Simulation summary

LDA gives NbIrZn in P-62m a density of states within about 0.4 eV of the Fermi level of 0.740 states/eV per atom.
HSEsol gives the monoclinic Cd<sub>2</sub>P<sub>3</sub>I (010) surface in C2/c, no. 15 (t<sub>film</sub> = 13.9 Å) an electron affinity of 4.0 eV.
WC gives the point defect Si<sub>Al</sub> in monoclinic Cu<sub>2</sub>AlS<sub>3</sub> in Cc, no. 9 (1 out of 6) a density of states within about 0.4 eV of the Fermi level of 0.476 states/eV per atom.
HSE gives the point defect As<sub>Ge</sub> in trigonal GaGeSb in P-3m1, no. 164 (1 out of 8) a substitution energy of 0.5 eV.
vdW-DF-cx predicts that hexagonal WSSe in P-6m2, no. 187 has a calculated widest gap near the Fermi level of 0.757 eV and a calculated gap between filled and empty levels of 0.757 eV. In experiments on WSSe (P3m1), the optical gap is 1.84 eV (film, 1 layer, photoluminescence band centre).
SCAN+rVV10 predicts that orthorhombic Al<sub>2</sub>PSb in Pmc2<sub>1</sub>, no. 26 (remark: doubtful: it includes the strain energy of another functional's geometry) has a formation energy of -0.4 eV/atom.
LDA predicts that N substituting for S (4-fold site) in Fe2AgS3 in Cmce (1 in 12) has a density of states within about 0.4 eV of the Fermi level of 0.753 states/eV per atom.
PET-OMat-S (machine-learned potential) gives monoclinic Li<sub>2</sub>Mn<sub>3</sub>Te<sub>4</sub> in Cm, no. 8 a highest zone-centre vibration of the computed cell of 245.2 cm⁻¹.
DSH gives orthorhombic Ca<sub>2</sub>CdAs<sub>2</sub> in Cmc2<sub>1</sub>, no. 36 a calculated widest gap near the Fermi level of 1.799 eV and a calculated gap between filled and empty levels of 1.799 eV. In experiments on it, the band gap is 1.0 eV (UV/vis absorption).
r²SCAN predicts that the point defect Cd<sub>Si</sub> in orthorhombic Mg<sub>2</sub>SiO<sub>4</sub> in Cmc2<sub>1</sub>, no. 36 (1 out of 10) has a lattice constant a of 2.808 Å, a lattice constant b of 9.483 Å, a lattice constant c of 9.388 Å, a mean distance from the doped site to its 6 nearest neighbours of 2.136 Å and a change in volume per atom of 2.980 %.
PET-OMat-S (machine-learned potential) predicts that tetragonal YScTe in P4/nmm, no. 129 has a bulk modulus of 69 GPa.
GGA-PBEsol gives the point defect Ni<sub>Hg</sub> in zinc-blende HgS (1 out of 16) a net spin moment of the cell of 2.032 μB and a largest spin moment on one atom of 1.054 μB.
optB88-vdW predicts that cubic antiperovskite La<sub>3</sub>AlN has a density of states within about 0.4 eV of the Fermi level of 0.604 states/eV per atom.
rVV10 gives a 2D slab of rhombohedral Na<sub>2</sub>ZrCl<sub>6</sub> in R-3, no. 148 (3-layer) a hole mass (harmonic mean over directions) of 7.104 m_e.
r²SCAN predicts that the trigonal SrCaZn<sub>2</sub>Sn<sub>2</sub> (11-20) surface in P3m1, no. 156 (t<sub>film</sub> = 9.3 Å) has an ionization potential of 3.6 eV.
GGA-PBEsol gives Cu2Fe3Al3 in Immm a magnetic moment of 0.4 μB/atom.